- (001)-oriented delta-titanium nitride surface, 10.5 Å thick film: PBEsol work function 2.94 eV; vs experimental value: TiN (Fm-3m): work function 4.7 eV
- (11-20)-oriented AlGaMgO4 surface (space group R3m, #160), 7.9 Å thick film: HSEsol calculated Eg (direct) 3.918 eV
- AlNbN2Br2 (space group Pm, #6), two-dimensional structure, 2 layers thick: HSE06@PBE calculated Eg (direct) 3.288 eV
- (010)-oriented pyrite palladium diselenide surface, 9.5 Å thick film: r²SCAN work function 4.99 eV; vs experimental value: PdSe2 (puckered pentagonal layered, Pbca): work function 4.88 eV (film, 20 layers, Kelvin probe force microscopy)
- MnFe3 (space group P-6m2, #187), neutral Fe vacancy (next to 12 Fe), supercell size: 36 atoms: LDA avg. 1NN radial relaxation around the defect (+ outward, − inward) -0.008 angstrom, maximum host-atom displacement 0.028 angstrom
- (010)-oriented HgP4 surface (space group P2_1/c, #14), 7.8 Å thick film: PBEsol specific surface energy 0.71 J m⁻²
- face-centered cubic gold, neutral O interstitial defect, 27-atom simulation cell, with respect to the elemental phases: r²SCAN (remark: doubtful: it includes the strain energy of another functional's geometry) defect formation enthalpy ΔHf 0.98 eV
- (11-20)-oriented ordered Cd0.75Zn0.25Se surface (space group P3m1, #156), 4.2 Å thick film: PBEsol calculated Eg (direct) 2.251 eV
- indium (In) (space group Im-3m, #229), (110) facet, 5.4 Å thick film: PBE specific surface energy 0.34 J m⁻²; vs experimental value: In (I4/mmm): mean surface energy 0.63 J/m² (generally measured just below melting point)
- rock-salt magnesium selenide, Sb-for-Se substitution, site fraction 1/16: PET-MAD-S 1.6 (machine-learned potential) ΔE_sub 3.59 eV
- ordered Cs0.75Rb0.25F (space group Pm-3m, #221), K-for-Rb substitution, site fraction 1/4: optB88-vdW (remark: doubtful: it includes the strain energy of another functional's geometry) ΔE_sub 0.09 eV
- tantala (Ta2O5) (space group Cmmm, #65), (010) facet, 19.5 Å thick film: PBE electron affinity (EA) 4.60 eV; vs experimental value: Ta2O5 (phase not stated): electron affinity 3.3 eV
- ZrTi3S5O3 (space group Amm2, #38): PBE (remark: doubtful: the cell and its end members may not have kept one structure) ΔH_mix relative to ZrTi3O8 (Cmmm) and ZrTi3S8 (Cmmm) 107.8 meV atom⁻¹
- Ga8Se5TeS2, two-dimensional structure: PBEsol+D3(BJ) directionally averaged hole effective mass (harmonic mean) 0.257 m₀
- ordered Nb3Al0.5In0.5 (space group Pm-3, #200): MACE-MPA-0 (machine-learned potential) E_form -0.11 eV atom⁻¹
- NbPdSi (space group Pnma, #62): PBE calculated band gap 0.00 eV